First-principles data

| Compound | Space group | Case | Method | Remark | Computed band gap [eV] | measured |
|---|---|---|---|---|---|---|
| BaAg2S2 | #164 | - | GW (G₀W₀@PBE) | - | 1.6 | - |
| ordered Ga0.5Al0.5N | #156 | ε_biax = +1.5% in the (0001) plane | WC | - | 2.7 | - |
| In3GaTe2Se2 | Cm | -1.5% uniaxial strain along [100] | PBE0 | doubtful: the step to a band edge, which was taken from another method's bands, may not hold here | 1.2 | - |
| CuBiO2 | #156 | at p = 4 GPa | PBE+U+D3(BJ) | - | 1.6 | - |
| La4PdGe8 | Pmm2 | at 5 GPa | DFT-PBE | - | 0.0 | - |
| antiperovskite Sc3SnC | - | - | AM05 | - | 0.0 | - |
| HfTiO4 | Pnc2 | +2.4% biaxial strain in the (001) plane, other dimensions held | DFT-PBE | - | 2.9 | HfTiO4 (orthorhombic, Pbcn): optical gap = 3.42 eV (film, as deposited, indirect allowed transition, XPS Hf:Ti 0.48:0.52, optical absorption) |
| GaAlO3 | #148 | - | DFT-PBEsol | - | 3.9 | GaAlO3 (alloy, R-3c): band gap = 6.45 eV (film, XPS energy-loss onset) |
| LuAlO3 | #167 | - | PBE0 | - | 7.7 | - |
| SrTiO3 | #160 | lattice parameters set to BaTiO3 values | DFT-PBEsol | - | 2.5 | unstrained SrTiO3 (cubic perovskite): band gap = 3.3 eV (stated as direct at zone centre) |
| γ-P3N5 | - | at p = 2 GPa | HSE06@PBE | - | 4.1 | P3N5 (amorphous): optical gap = 5.1 eV (film, approximate value) |
| Li2W2O7 | #2 | ε_biax = -1% in the (001) plane | HSE06@PBE | - | 5.3 | unstrained Li2W2O7 (P-1): band gap = 4.03 eV (powder, UV-Vis diffuse reflectance) |
| CrAsS4 | - | two-dimensional (2D) nanosheet, under an in-plane biaxial strain of +0.75% | DFT-PBE | not the ground state | 0.3 | - |
| InGa2N3 | #119 | ε_biax = -1% in the (001) plane | GW (G₀W₀@PBE) | - | 1.5 | - |
| YPtSb | F-43m | +2% biaxial strain in the (001) plane, other dimensions held | DFT (LDA) | - | 0.0 | unstrained YPtSb (F-43m): band gap = 0.16 eV (high-temperature resistivity) |
| W4AlS8 | #216 | - | WC | - | 0.0 | - |
| YSc3InN5 | #160 | - | DFT-PBEsol | - | 0.5 | - |
| NaCsGeF6 | #216 | lattice parameters set to NaTlGeF6 values | GW (G₀W₀@PBEsol) | - | 10.5 | - |
| 1T-SnSe2 | - | - | PBE+D3(BJ) | - | 0.3 | band gap = 1.21 eV (300 K, piezoreflectance) |
| NaLiClBr | R3m | -2.25% uniaxial strain along [0001], other dimensions held | GW (G₀W₀@PBE) | - | 7.1 | - |
| Sn6GePb9 | #160 | - | DFT-PBE | - | 0.0 | - |
| PbAl2ZrO6 | #121 | at p = 20 GPa | HSE06@PBE | - | 2.8 | - |
| TaSi | P63/mmc | at 1.5 GPa | DFT (LDA) | - | 0.0 | - |
| rock-salt HfC | Fm-3m | +2% uniaxial strain along [001] | TPSS | - | 0.0 | - |